Simulation summary

Calculations on KLaO2 [R-3m] with HSE06@PBE yield a computed band-gap energy of 5.3 eV.
With HSE06@PBE, we obtain for monoclinic Al$_6$P$_5$As [Cm] a computed band-gap energy of 1.2 eV.
With RPBE, we obtain for rhombohedral Hf$_2$Ti$_3$O$_{10}$ [R-3m] a computed band-gap energy of 1.5 eV.
Calculations on monoclinic CdSn$_5$O$_6$ [Pm] with rVV10 yield a computed band-gap energy of 0.9 eV.
Calculations on CdZn3Te4 [Pm] with HSE06 yield a computed band-gap energy of 2.0 eV.
Calculations on hexagonal InBNP [P-6m2] (with the lattice vectors of GaBNP) with LDA yield a computed band-gap energy of 0.0 eV.
Calculations on BiNbTe4 [P21/m, #11] (under 1 GPa) with revTPSS yield a computed band-gap energy of 0.0 eV.
With HSE06@PBE, we obtain for rhombohedral Sr$_3$MgPtO$_6$ [R-3c] (+0.8% uniaxial strain parallel to [1-100]) a computed band-gap energy of 4.6 eV.
Calculations on stishovite (silica) with LDA yield a computed band-gap energy of 5.1 eV. Experiment gives it an optical gap of 8.75 eV (single crystal, 290 K, optical absorption threshold).
Calculations on Sr2ZrSnO6 [I4/m] (on the lattice of Sr2ZrPbO6) with HSE06@PBE yield a computed band-gap energy of 5.6 eV.
Calculations on Na2LiAg2F5 [Imm2] (at 12 GPa) with TPSS yield a computed band-gap energy of 0.8 eV.
With PBE, we obtain for monoclinic TaVN$_2$ [Cm] a computed band-gap energy of 0.0 eV.